Simulation summary

Experiment gives WSeS (P3m1) an optical gap of 1.89 eV (film, 1 layer, 4 K, reflectance contrast and photoluminescence). At the rev-vdW-DF2 level, WSeS (C2/m, No. 12) (C2/m ordering, 55% unlike pairs) shows a theoretical VBM–CBM gap of 0.9 eV. At the hybrid DFT (HSE06) level, RuAg₂O₂F₄ (C2/m, No. 12) (-1% (010) biaxial strain) shows a theoretical VBM–CBM gap of 2.0 eV. At the MACE-MPA-0 (machine-learned potential) level, Ta₂TiO₆ (C2/m, No. 12) (C2/m ordering, 67% unlike pairs) shows an enthalpy of formation of -2.9 eV atom⁻¹. According to DFT (r2SCAN), W₂Au₁₀Zn₃Pd (Amm2, No. 38) (-1% (001) biaxial strain) has an average DOS within approximately ±0.4 eV of the Fermi level of 0.445 states/eV per atom, an E(ε) − E(0) of 1.418 meV atom⁻¹ and a mean in-plane normal stress in the tension-positive convention of -1.372 GPa. At the vdW-DF-cx level, MnAgCuAl (F4̄3m, No. 216) shows a net magnetization of 0.9 μB/atom. When NaTaO3 (Pnma) is measured, the formation enthalpy is -1378 kJ/mol (orthorhombic perovskite, powder, 298 K, oxide melt solution calorimetry with thermochemical cycle). According to DFT (PBEsol), orthorhombic perovskite NaTaO₃ (Pnma, No. 62) has an enthalpy of formation of -2.7 eV atom⁻¹. At the rev-vdW-DF2 level, Fe₈S₄TeSe₃ (I4mm, No. 107) (uniaxial strain ∥ [100]: +3.6%) shows a cell volume per atom of 18 Å3/atom. According to hybrid DFT (HSE06), CaCdPH (R-3m) (on the lattice of CaZnPH) has a theoretical E_g^dir of 2.826 eV. At the hybrid DFT (HSE06) level, Pb₃Te₂Br₂ (C2/m, No. 12) (+1.5% (001) biaxial strain) shows a theoretical VBM–CBM gap of 1.6 eV. In experiments on MnPt (P4/mmm), the volume is 14.66 Å³/atom (diffraction). According to DFT (r2SCAN), MnPt (Amm2, No. 38) (remark: not the ground state) has a cell volume per atom of 15 Å3/atom. According to PBEsol+U, Sr2UZnO6 (Fm-3m) has a lowest zone-centre optic mode frequency (negative when imaginary) of -182.2 1/cm. According to DFT (PBEsol), Cu₃AgTiTe₄ (I222, No. 23) has a theoretical E_g^dir of 1.184 eV. According to SevenNet-0 (machine-learned potential), Mn₂RuPd₆ (Fmmm, No. 69) has a G_VRH of 33.93 GPa, an E_VRH of 90.73 GPa, a ν (Hill average) of 0.337, a polycrystalline longitudinal sound velocity of 3.537 km/s, a speed of sound (shear waves, polycrystal) of 1.753 km/s and a θ_D^el of 241.9 K. At the DFT (r2SCAN) level, GeSi₂O₆ (C222, No. 21) (remark: doubtful) shows a harmonic average of the effective mass of holes over crystal directions of 3.001 m_e. According to MS1, Mn3Co4 (I4mm) has a theoretical VBM–CBM gap of 0.0 eV. At the r2SCAN-L level, ZrPtGe2 (P4/nmm) (at 8 GPa) shows an average DOS within approximately ±0.2 eV of the Fermi level of 0.457 states/eV per atom. According to hybrid DFT (HSE06), Ta5WMo4 (P4/mmm) has an average DOS within approximately ±0.2 eV of the Fermi level of 0.638 states/eV per atom. At the RS-DDH level, YBrClI (P1̄, No. 2) (uniaxial strain ∥ [010]: +0.5%) shows a theoretical VBM–CBM gap of 4.2 eV. At the PET-OMat-S (machine-learned potential) level, Mg₂CuAlTe₄ (I4̄2m, No. 121) shows a cell volume per atom of 31 Å3/atom. At the DFT (PBEsol) level, Hg₃Be₅S₇Se (P3m1, No. 156) shows an effective mass of electrons of 0.18 m_e. At the DFT (r2SCAN) level, PdNi₃B₂ (Fmm2, No. 42) (uniaxial strain ∥ [100]: -2%) shows an average DOS within approximately ±0.2 eV of the Fermi level of 0.573 states/eV per atom, an E(ε) − E(0) of 3.126 meV atom⁻¹ and a uniaxial stress (tension positive) of -5.056 GPa. At the DFT (r2SCAN) level, Pb₃Mg₂S₅ (C2/m, No. 12) (using the Pb₃Cd₂S₅ cell parameters) shows an effective mass of electrons of 0.27 m_e. According to DFT (PBEsol), PbZn₃S₂Se₂ (Cmm2, No. 35) has a theoretical E_g^dir of 1.540 eV. According to DFT (PBEsol), Mn₂Ge (P6₃/mmc, No. 194) (magnetic ordering: ferromagnetic) has an enthalpy of formation of -0.1 eV atom⁻¹.